Calculated properties

Within SevenNet-l3i5 (machine-learned potential), Ba$_2$RuTaO$_6$ (Fm$\bar{3}$m) is found to have an atomic volume of 14 Å³ per atom.
Within LDA, Tl$_2$Ga$_2$SeTe$_3$ (Fmm2) (+2% (100) biaxial strain, out-of-plane dimension fixed) is found to have a calculated E$_g$ (direct) of 0.188 eV.
Sb$_4$Se$_3$SI$_4$ (Pm) (uniaxial strain ∥ [100]: +1%) was studied in PET-OMAD-S+D3(BJ) (machine-learned potential), where its atomic volume equals 28 Å³ per atom.
Within PBE, TiNiSi (F$\bar{4}$3m) (ε$_{biax}$ = -3.6% in the (110) plane) is found to have a ΔE vs. the undeformed cell of 42.35 meV/atom and a mean in-plane normal stress in the tension-positive convention of -13.64 GPa.
Within r2SCAN, vacancy-ordered double perovskite cesium hexachlorostannate (Fm$\bar{3}$m) (+2.4% (001) biaxial strain, out-of-plane dimension fixed) is found to have a m$_e$* of 0.67 m0.
hafnium oxide (Pbca) was studied in PBE, where its lattice parameter along the a axis equals 5.173 Å, its unit-cell parameter b equals 5.316 Å, its cell length c equals 10.18 Å, its density equals 9.985 g/cc, its mean nearest-neighbour (NN) spacing equals 2.103 Å and its shortest Hf nearest-neighbor distance equals 2.060 Å. Measurements on it find a = 5.06, b = 10.017, c = 5.228 Å (diffraction, on the paper's own axes). Measurements on HfO2 (phase not stated) find a density of 10.2 g/cm³.
Heusler Co$_2$MnSi (Fm$\bar{3}$m) (same cell size and shape as Co$_2$MnGa) was studied in PBEsol, where its bulk modulus K equals 203 GPa.
ordered AlP$_{0.5}$As$_{0.5}$ (P3m1) (uniaxial strain ∥ [0001]: -0.8%) was studied in GW (G0W0@PBE), where its calculated E$_g$ (direct) equals 2.725 eV.
Within LDA, a sheet of BiInTe3 is found to have an average in-plane Young's modulus of the sheet of 49.72 N/m.
Within CHGNet 0.3.0+D3(BJ) (machine-learned potential), anatase TiO2 (I41/amd) is found to have an atomic volume of 11 Å³ per atom. When it is measured, the volume is 11.17 Å³/atom (diffraction).
Within PBE0@PBE, ordered Ga$_{0.625}$Al$_{0.375}$N (Cm) (uniaxial strain ∥ [001]: +1.5%) is found to have a calculated bandgap energy of 4.5 eV.
Within PBE, ordered CdSe$_{0.25}$Te$_{0.75}$ (P3m1) is found to have a calculated bandgap energy of 0.3 eV.